With HSE06, we obtain for niobium-site tungsten in NbO (space group Pm-3m, #221) (4.17% W) a DOS near EF (about ±0.4 eV) of 0.295 states/eV per atom.

With sX-LDA, we obtain for CdCN2 (space group R-3m) a calculated minimum direct energy gap of 3.112 eV.

Calculations on the (010) Al6CuRu3 surface (space group Amm2, #38) (8.7 Å film) with r2SCAN yield an average distance from each atom to its closest neighbor of 2.508 Å, a distance between the top and bottom atomic planes of the slab of 6.877 Å and a shortest interatomic contact of 2.406 Å.

With HSE06, we obtain for CsK2I2Br (space group Cmmm) an excess enthalpy over a mechanical mixture of I4/mmm CsK2Br3 and I4/mmm CsK2I3 of 17.48 meV per atom.

With MS-PBEl, we obtain for the (110) CuAgYLa surface (space group F-43m, #216) (5.1 Å film) (remark: doubtful: it includes the strain energy of another functional's geometry) a surface energy σ of 0.8 J/m2.

With MS-B86bl, we obtain for Ti substituting for Sc (14-fold site) in Mg4Sc3Ag (space group P4/mmm) (1 in 12) a near-EF spin polarization of 6.27 %, a total spin moment ms of the cell of 1.105 μ_B and a maximum local spin moment of 1.364 μ_B.

With r²SCAN+SOC, we obtain for the (11-20) Al4CoRhRu2 surface (space group R3m, #160) (4.2 Å film) a DOS near EF (about ±0.2 eV) of 0.660 states/eV per atom, a maximum local spin moment of 1.732 μ_B and a largest single-atom μ_orb (magnitude) of 0.067 μ_B.

Calculations on ordered YSc0.5In0.5N2 (space group C2/m, #12) with TM yield a calculated width of the largest electronic gap close to EF of 0.948 eV and a calculated HOMO-LUMO energy gap ΔEHL of 0.948 eV.

Calculations on Al3Pt2Y (space group P6/mmm, #191) with MS-PBEl yield a DOS near EF (about ±0.4 eV) of 0.382 states/eV per atom.

With HSE06, we obtain for Pb substituting for Si in tetragonal SiS2 (space group I-42d) (12.5% Pb) a calculated width of the largest electronic gap close to EF of 2.676 eV and a calculated HOMO-LUMO energy gap ΔEHL of 2.676 eV.

With HISS, we obtain for the (100) surface of Ga3Al2Sb5 (space group C2) (9.7 Å film) a conduction band minimum below the vacuum level of 4.2 eV.

With HSE06, we obtain for the (10-10) CuAg5 surface (space group P-3m1, #164) (12.3 Å film) (remark: doubtful: it includes the strain energy of another functional's geometry) a surface energy σ of 0.8 J/m2.

With LDA, we obtain for iron-site osmium in FeV3Nb2 (space group R-3m, #166) (1 in 4) a DOS near EF (about ±0.4 eV) of 1.052 states/eV per atom.

Calculations on TaFeSr2O6 (space group Fm-3m, #225) with PBEsol (remark: not the ground state; doubtful: the moment doesn't fit the electron count, so bands are partly filled on this k-mesh) yield a DOS near EF (about ±0.4 eV) of 0.197 states/eV per atom, a near-EF spin polarization of -3.11 % and a maximum local spin moment of 3.801 μ_B.

When MoSe1.5Te0.5 (alloy, P63/mmc) is measured, the optical gap is 1.42 eV (1 layer, photoluminescence peak). Calculations on an ultrathin sheet of ordered MoSe1.5Te0.5 (space group P2/m, #10) (1 layer) with rev-vdW-DF2 yield a calculated VBM–CBM gap of 1.3 eV.

Calculations on phosphorus-site germanium (site 2 of 2) in Al6GaP4As3 (space group Imm2, #44) (1 in 8) with r2SCAN (remark: doubtful) yield a total spin moment ms of the cell of 0.226 μ_B and a maximum local spin moment of 0.043 μ_B.